Relaxed structures from a DFT study of C on O's site in Nb2O5 (C2/c)

They can include metastable forms and reference structures, such as a clean host or a free molecule. Learned potentials proposed many of the starting structures, and made any amorphous part.

A periodic cell (CNb20O49), relaxed in r2SCAN with forces of up to 0.12 eV/Å left:
70
Lattice="6.3972 -7.3394 0.0298 -7.8231 -2.4465 5.3619 -4.9713 -7.3394 -5.4214" pbc="T T T"
Nb -3.609 -11.042 -4.081
O -5.344 -6.894 -4.092
Nb -3.565 -6.16 -4.064
Nb -0.733 -13.493 -4.027
O -1.752 -15.027 -3.381
O -1.754 -10.157 -3.422
O 2.082 -11.934 -2.965
O -4.265 -9.521 -2.872
O -0.701 -12.512 -2.489
O -7.083 -10.05 -2.5
O -0.705 -7.668 -2.516
O -3.227 -7.002 -2.066
O -3.261 -11.876 -2.043
O 3.21 -9.42 -2.015
Nb 1.985 -10.868 -1.469
Nb -4.265 -13.436 -1.352
Nb -1.527 -10.985 -1.351
O -6.06 -7.785 -1.398
Nb -1.353 -6.207 -1.429
O 0.35 -5.313 -1.391
O -6.027 -12.664 -1.308
O 0.24 -10.182 -1.328
Nb -7.848 -8.503 -1.347
Nb -4.273 -8.488 -1.346
Nb 2.16 -6.045 -1.349
O -2.462 -14.296 -0.69
O -8.832 -11.868 -0.717
O -2.477 -9.427 -0.699
O 3.94 -6.979 -0.668
O -2.79 -4.809 -0.595
C -4.105 -5.195 -0.264
O -4.963 -14.982 -0.234
O -5.001 -10.069 -0.218
O 1.401 -7.592 -0.201
O 1.428 -2.718 -0.196
O -1.434 -2.234 0.137
O -7.846 -14.404 0.175
O -1.458 -11.916 0.202
O -7.818 -9.497 0.179
O -1.403 -7.093 0.161
O -10.337 -10.144 0.649
O -3.931 -2.737 0.647
O -3.939 -12.59 0.678
O -3.922 -7.803 0.714
O 2.428 -5.243 0.71
O -6.724 -6.772 1.168
Nb -8.549 -11.119 1.259
Nb -4.948 -11.04 1.317
O -0.353 -9.33 1.345
Nb 1.407 -8.57 1.341
Nb -8.519 -6.157 1.332
Nb -4.881 -6.128 1.319
O -0.419 -4.409 1.289
O -6.749 -11.782 1.38
Nb -2.153 -8.604 1.357
Nb -2.213 -3.66 1.396
O -3.155 -10.174 2
O -9.569 -7.689 1.999
O -3.069 -5.263 2.106
O -5.64 -4.576 2.448
O -5.68 -9.493 2.495
O 0.695 -7.041 2.51
O -2.097 -7.631 2.908
O -8.482 -5.17 2.862
O -4.625 -6.971 3.331
O -4.646 -2.071 3.377
Nb -2.859 -10.97 4.035
O -1.065 -10.239 4.035
Nb -5.686 -3.617 4
Nb -2.815 -6.089 4.052
